Calculated properties

1. Ti2PtNiGe2 (R3m): AM05 (remark: doubtful: it includes the strain energy of another functional's geometry) formation energy -0.78 eV per atom
2. La6Sn2ON (Fm-3m): DFT-PBEsol bulk modulus K 77 GPa
3. In2Sc2Ni (Fmmm): HSE12s density of states within about 0.4 eV of the Fermi energy 0.589 states/eV per atom
4. Sc2GaP (Cmcm): optPBE-vdW V/N 19.7 Å^3/atom
5. RbK3Na2Sb2 (P3m1): LC-ωPBE V/N 37.7 Å^3/atom
6. Rb2MgThSe4 (P2/m): DFT-PBEsol bulk modulus K 37 GPa
7. CdSiF6 (R-3), -2% biaxial strain in the (10-10) plane: DFT (r2SCAN) E(ε) − E(0) 2.259 meV per atom, average in-plane stress (σxx + σyy)/2 (tensile > 0) -1.480 GPa
8. In2Ga3As3P2 (R3m): PET-OMat-S (machine-learned potential) lowest optical-branch frequency at the BZ center (negative for an imaginary mode) 37.89 1/cm
9. CrCu3As2 (P-4m2): DFT (r2SCAN) V/N 14.4 Å^3/atom
10. CaLa2SnO6 (R3): HLE16 (remark: doubtful) theoretical minimum direct band gap 2.305 eV
11. BeMg3Se4 (I-42m): MACE-MPA-0 (machine-learned potential) (remark: without LO-TO splitting) highest-frequency Γ mode without LO–TO splitting 444 1/cm
12. Ag2ZnGeS2Se2 (Fmm2): hybrid DFT (HSE06) formation energy -0.43 eV per atom
13. Ag2POF5 (Imm2): PBEsol+D3(BJ) theoretical band gap 1.90 eV
14. ordered Mo0.4W0.6C (Amm2): HSEsol+SOC theoretical band gap 0.00 eV
15. ZrNb2ReS8 (P3m1): PBEsol+SOC density of states within about 0.4 eV of the Fermi energy 0.591 states/eV per atom, largest on-site spin moment 0.005 μ_B
16. BaSrCuAs2 (Cmc21): DFT (r2SCAN) (remark: doubtful: it relaxed to a cell whose proportions differ from the given one's by over 8%) Debye characteristic temperature from elastic data 206.3 K
17. ZrWS4 (Cm): HSE06+D3(BJ) lowest optical-branch frequency at the BZ center (negative for an imaginary mode) 112.5 1/cm
18. Co3PdSi4 (R3): DFT (r2SCAN) density of states within about 0.2 eV of the Fermi energy 0.419 states/eV per atom
19. ordered In0.5Al0.5P (P-4m2), at 1 GPa: DFT (r2SCAN) V/N 22.7 Å^3/atom
20. C-type Lu2Si2O7, at 16 GPa: hybrid DFT (HSE06) V/N 11.5 Å^3/atom; vs observed: Lu2Si2O7 (C2/m) at ambient pressure: volume 12.51 Å³/atom (293 K, diffraction)
21. RbLiZnSe2 (I-4m2): r²SCAN+D3(BJ)-ATM direction-averaged optical dielectric constant 4.650, zero-frequency electronic refractive index (directional average) 2.156, signed birefringence (nε − nω) -0.166
22. LiPdIn2 (Fm-3m): PET-OMAD-S (machine-learned potential) polycrystalline longitudinal elastic wave velocity vl 3.694 km/s, polycrystalline transverse sound velocity 1.769 km/s, Debye characteristic temperature from elastic data 229.1 K
23. ordered ScSe0.5Te0.5 (R3m): DFT-PBEsol bulk modulus K 78 GPa
24. ordered LaAs0.5Sb0.5 (P4/mmm): r²SCAN+rVV10 formation energy -1.63 eV per atom
25. MgBePb2P4 (I-4): MS1 hole effective mass (harmonic mean over directions) 0.193 mₑ
26. CdI2-type SiS2 (P-3m1), at 1.5 GPa: rev-vdW-DF2 theoretical minimum direct band gap 1.959 eV
27. MoO3 (P63): r²SCAN+SOC theoretical minimum direct band gap 2.925 eV; vs observed: MoO3 (orthorhombic alpha-MoO3, Pnma): smallest direct gap 3.2 eV (nanostructure, diffuse reflectance spectroscopy)
28. BaCaCuAl (R3m): SOGGA11 density of states within about 0.2 eV of the Fermi energy 0.907 states/eV per atom, average vF 2.669 10⁵ m/s
29. BeZnSnSiAs4 (I-4): MACE-MPA-0 (machine-learned potential) V/N 22.7 Å^3/atom
30. TiV2Ga3 (Cmmm), +2.4% uniaxial strain along [010]: DFT (r2SCAN) V/N 14.3 Å^3/atom
31. Cs2RbAsF6 (Fm-3m), +1.6% uniaxial strain along [110]: PET-MAD-S 1.6 (machine-learned potential) V/N 21.0 Å^3/atom
32. ScPd2Ag (P4/mmm): DFT (LDA) formation energy -0.74 eV per atom